Calculated properties

According to GFN1-xTB (tight binding), TiSi7C8 (space group P3m1) (-4.5% biaxial strain in the (0001) plane) has a volume of 10.5 Å³ per atom.
At the PET-OMAD-S (machine-learned potential) level, Sn5C3Ge2 (space group I-4m2, tetragonal) (at 3 GPa) shows a volume of 19.6 Å³ per atom.
At the DFT (PBEsol) level, an isolated sheet of VPtS2Se2 (using the SnPtS2Se2 cell parameters) shows a work function of 5.76 eV.
According to optB88-vdW, SnSiO4 (space group C2221, orthorhombic) (remark: doubtful: it relaxed to a cell whose proportions differ from the given one's by over 8%) has a volume of 14.2 Å³ per atom.
At the r2SCAN meta-GGA level, MgCo6Ge6 (space group P6/mmm, hexagonal) shows a formation energy of -0.12 eV per atom.
According to DFT (PBEsol), ScAl3N4 (space group P3m1, trigonal) has a lattice constant a of 3.199 Å, a lattice constant c of 10.25 Å, a density of 3.325 g/cm³ and a mean distance to the nearest neighbour of 1.916 Å.
According to DFT (PBE), TiN (space group Fm-3m) (on the lattice of HfN) has a bulk modulus of 112 GPa. Measurements on unstrained TiN (Fm-3m) find a bulk modulus of 277 GPa.
At the DFT (PBEsol) level, layered perovskite Sr2MoO4 (at 6 GPa) shows a lattice constant a of 3.837 Å, a lattice constant c of 12.66 Å, a density of 5.974 g/cm³, a mean distance to the nearest neighbour of 2.092 Å, a shortest distance from O to its first shell of neighbours of 1.919 Å and a longest distance from O to its first shell of neighbours of 2.082 Å. Experimentally, Sr2MoO4 (K2MgF4 type, I4/mmm) at ambient pressure has a = 3.92, c = 12.84 Å.
According to DFT (PBEsol), YAl5N6 (space group P-3m1, trigonal) (at 8 GPa) (remark: doubtful: the gap is so narrow that the bands may be crossed or inverted) has a theoretical smallest direct gap of 1.112 eV.
At the r2SCAN meta-GGA level, V3BiSb (space group R-3m) (+0.5% biaxial strain in the (0001) plane) shows a lattice constant a of 5.643 Å, a lattice constant c of 19.99 Å, a density of 8.738 g/cm³, a mean distance to the nearest neighbour of 2.687 Å, a shortest distance from Sb to its first shell of neighbours of 2.752 Å and a longest distance from Sb to its first shell of neighbours of 2.787 Å.
According to HSE06@PBE, alpha-quartz SiO2 (space group P3221) (+1% biaxial strain in the (0001) plane, other dimensions held) has a theoretical smallest direct gap of 7.939 eV. Measurements on unstrained SiO2 (P42/mnm) find an optical gap of 8.75 eV (single crystal, 290 K, optical absorption threshold).
According to r2SCAN meta-GGA, Ge2Si (space group Pm, monoclinic) has a formation energy of 0.02 eV per atom.
At the DFT (PBEsol) level, Ti2NBr (space group P-6m2, hexagonal) ((0001)-plane biaxial strain: -1%) shows a lattice constant a of 3.035 Å, a lattice constant c of 6.490 Å, a density of 6.083 g/cm³, a mean distance to the nearest neighbour of 2.284 Å, a shortest distance from Br to its first shell of neighbours of 2.638 Å and a longest distance from Br to its first shell of neighbours of 2.638 Å.
According to PET-OMAD-S+D3(BJ) (machine-learned potential), MoSTe (space group R3m, rhombohedral) ((0001)-plane biaxial strain: -3%) has a lowest optical phonon at the zone centre (negative if imaginary) of 154.6 cm⁻¹.
According to DFT (PBEsol), an isolated sheet of Hf3TiTe8 has a mean distance to the nearest neighbour of 2.817 Å, a height between the outermost atoms of 3.589 Å, a lattice constant a of 3.828 Å, a lattice constant b of 13.29 Å and a mean distance from the Te site to its 3 nearest neighbours of 2.834 Å.
According to DFT (PBEsol), an isolated sheet of Sc2Sb2SeS3Te2 has a lattice constant a of 7.905 Å, a lattice constant b of 13.69 Å, a mean distance to the nearest neighbour of 2.664 Å and a height between the outermost atoms of 6.809 Å.
According to DFT (PBE), Fe3CoPtNi (space group P4mm, tetragonal) has a density of states within about 0.2 eV of the Fermi level of 0.922 states/eV per atom, a spin polarisation near the Fermi level of -62.55 % and a largest spin moment on one atom of 2.782 μB.
At the DFT (PBEsol) level, CdSnS3 (space group R32, rhombohedral) shows a lowest optical phonon at the zone centre (negative if imaginary) of 47.15 cm⁻¹.
At the WC level, Na3As-type Li3P shows an elastic constant C33 of 101.6 GPa and an elastic constant C44 of 25.21 GPa.
According to PBE+D3(BJ), SnS2 (space group I-42d, tetragonal) has an energy relative to the octahedral (1T) structure of 118.7 meV/atom.
At the PBE+U level, Gd2Co2Ni7Sn (space group Cmmm, orthorhombic) shows a lattice constant a of 4.902 Å, a lattice constant b of 8.829 Å and a lattice constant c of 8.123 Å.
According to DFT (PBEsol), FeCoMnNi (space group Pmmm, orthorhombic) (uniaxial [100] strain of +2%) has a lattice constant a of 3.522 Å, a lattice constant b of 3.436 Å, a lattice constant c of 3.450 Å, a density of 9.086 g/cm³, a mean distance to the nearest neighbour of 2.434 Å and a shortest distance from Co to its first shell of neighbours of 2.434 Å.
At the DFT (PBE) level, zincblende GaSb shows a Vickers hardness (empirical estimate) of 4.316 GPa, a longitudinal speed of sound in a polycrystal of 3.972 km/s, a transverse speed of sound in a polycrystal of 2.317 km/s and an elastic Debye temperature of 246.6 K. When it is measured, the Knoop hardness is 4.48 GPa (sphalerite, varies by 0.27 GPa with indenter orientation), the longitudinal speed of sound is 4.26 km/s (298 K), the transverse speed of sound is 2.52 km/s and the Debye temperature is 269 K (zincblende, calorimetric, low-temperature limit).
At the DFT (PBE) level, PdNi2 (space group Immm) (spins ferromagnetic) shows a net magnetic moment of 0.57 μB per atom.